K2ZnSe2 (Ibam): calculated and measured properties

Band gap
- calculated, G0W0 with spin-orbit coupling: 3.91 eV
- calculated, hybrid DFT (HSE06): 3.21 eV
- calculated, optB86b-vdW: 2.12 eV
- calculated, r2SCAN+D4: 2.73 eV
- calculated, DD-r2SCANH with spin-orbit coupling: 4.07 eV
- calculated, DD-RSH-CAM with spin-orbit coupling: 4.16 eV
- calculated, AM05: 2.25 eV
- calculated, DFT (r2SCAN): 2.79 eV
- calculated, QSGW with the vertex: 4.39 eV
- calculated, N12: 2.26 eV
- calculated, DFT (PBEsol): 2.19 eV
- calculated, r2SCAN+rVV10: 2.80 eV
- calculated, DFT (LDA): 2.09 eV
- calculated, r2SCAN+D3(BJ): 2.90 eV
- expt.: 3.4 eV (powder, diffuse reflectance)